Calculated properties

DFT-PBEsol predicts that bct Sn (I4/mmm) has a volume of 26 Å³ per atom. In the lab, it shows a volume of 29.51 Å³/atom (diffraction).